DFT results

orthorhombic Li3AuO4 in Cmmm; r2SCAN meta-GGA; energy of formation -1.2 eV per atom
orthorhombic manganous sulfate in Imma; r2SCAN meta-GGA; largest atomic moment 4.25 μB; magnetisation 0.00 T; lead of parallel spins over the best other order -14.3 meV per magnetic atom [expt.: MnSO4 (Cmcm): ordered moment = 4.8 μB (for Mn, at 4.2 K, by neutron diffraction, on a polycrystal)]
ScTi4S4 in Cm; r2SCAN meta-GGA; calculated band gap 0.0 eV
orthorhombic RbGaSnTe4 in I222; r²SCAN+rVV10; volume 39 Å³ per atom
trigonal BaAg2Se2 in P-3m1; r2SCAN meta-GGA; energy of formation -1.0 eV per atom
monoclinic K2MgZrS4 in P2/m; r²SCAN+rVV10; energy of formation -1.7 eV per atom
tetragonal Cs4I3F in I-4m2; r²SCAN+rVV10; energy of formation -2.0 eV per atom
hexagonal Cs6Pd2Pt in P-6; DFT (PBE); net moment 0.0 μB per atom
orthorhombic Na2Ga2SiS6 in Fdd2; r²SCAN+rVV10; net moment 0.0 μB per atom
Eu2FeP2 in P-3m1; r²SCAN+rVV10; density 6.47 g/cm³; cohesive energy 4.38 eV/atom; states at Fermi level 1.139 per eV per atom
orthorhombic K2BaHgSb2 in Pmc21; r²SCAN+rVV10; volume 35 Å³ per atom
wurtzite zinc monosulfide in P63mc; r²SCAN+rVV10; density 4.18 g/cm³; energy above competing phases -568 meV/atom; cohesive energy 3.35 eV/atom [expt.: density = 4.09 g/cm³ (wurtzite 2H, X-ray density); ZnS (zinc blende, F-43m): cohesive energy = 609 kJ/mol]